How well do first-principles methods describe perovskite-type DyRh3B?

Volume. In the lab it is 14.48 Å³/atom (diffraction). Calculations give 14.23 Å³/atom with PBEsol and 14.5 Å³/atom with r²SCAN.